Simulation summary

DFT (PBE) run on wurtzite CdSe [P63mc] finished: single-crystal elastic constant C33 = 73.50 GPa, single-crystal elastic constant C44 = 12.67 GPa, Hill-averaged Poisson ratio = 0.352, longitudinal sound speed in the polycrystalline material = 3.467 km/s, aggregate shear-wave velocity V_S = 1.658 km/s, Θ_D (elastic) = 179.1 K [expt.: C33 83.66 GPa (hexagonal, class 6mm), C44 13.2 GPa, Poisson's ratio 0.37, longitudinal speed of sound 3.86 km/s (300 K), transverse speed of sound 1.54 km/s (300 K), Debye temperature 181 K]
DFT (PBE) run on NaLiB2Cl8 [Amm2] (remark: doubtful) finished: directional harmonic mean hole mass ⟨1/m_h*⟩⁻¹ = 2.696 m_e
DFT (PBE) run on La11Ni4Hg9 [Cmmm] finished: largest local spin magnetic moment μ_spin = 0.000 μ_B
PBE+D3 run on K2Sb2Al2O7 [P-3m1] finished: cell volume per atom = 18 A^3/atom [expt.: volume 17.00 Å³/atom (293 K, diffraction)]
PET-MAD-S 1.6 (machine-learned potential) run on InAl₃C₃ [No. 187] finished: softest optical mode frequency at q = 0 (negative if unstable) = 92.93 cm^-1
MS2 run on wurtzite AlSb, under biaxial strain of +2.25% in the (0001) plane finished: directional harmonic mean hole mass ⟨1/m_h*⟩⁻¹ = 0.224 m_e, strain energy E_s = 11.49 meV atom⁻¹, avg. in-plane stress (+ = tension) = 2.712 GPa [expt.: unstrained AlSb (zincblende, F-43m): hole mass 0.4 m_e (300 K)]
DFT (PBE) run on CoNi₂Ge₆ [No. 139] finished: computed band gap = 0.0 eV
DFT (PBEsol) run on AlGaN₂ [No. 156] finished: directional harmonic mean hole mass ⟨1/m_h*⟩⁻¹ = 0.677 m_e
SevenNet-l3i5 (machine-learned potential) run on ScPb₂NbO₆ [No. 38] finished: polycrystalline shear modulus in the Voigt-Reuss-Hill approximation = 38.02 GPa, Hill Young's modulus E_H = 100.4 GPa, Hill-averaged Poisson ratio = 0.321, longitudinal sound speed in the polycrystalline material = 4.398 km/s, aggregate shear-wave velocity V_S = 2.259 km/s, Θ_D (elastic) = 309.3 K
CHGNet 0.3.0 (machine-learned potential) run on Ca₂PI [No. 166], uniaxial strain ∥ [11-20]: +2.4% finished: strain energy E_s = 1.815 meV atom⁻¹, uniaxial stress σ (positive in tension) = 0.842 GPa
DFT (PBEsol) run on CdCr₂S₄ thiospinel, FM spin arrangement finished: computed band gap = 0.2 eV [expt.: CdCr2S4 (spinel, Fd-3m): optical gap 1.6 eV (300 K, approximate)]
DFT (PBE) run on Li2MnV3O8 [R3m], -1% uniaxial strain along [0001] finished: magnetization M = 0.6 Bohr magnetons per atom